First-principles data

According to r2SCAN meta-GGA, hexagonal Mg3 Pt2 Sc3 in P6̄2m, No. 189 has a shear elastic modulus of 24 GPa and a Young's modulus of elasticity of 67 GPa.
According to RPBE, the (001) face of orthorhombic Mo1 Pt2 in Immm, No. 71 has an E_surf of 2.03 J m-2.
At the r²SCAN+rVV10 level, monoclinic Br1 Re3 Se4 in P2₁/c, No. 14 shows a V/N of 24.9 Å³/atom. Experimentally, it has a volume of 24.55 Å³/atom (diffraction).
According to r2SCAN meta-GGA, the (11-2) surface of CaInF5 in C2/c has an E_ads of CO (this calculation's functional) of -0.435 eV and an internal bond length r of CO(ads) of 1.120 angstrom.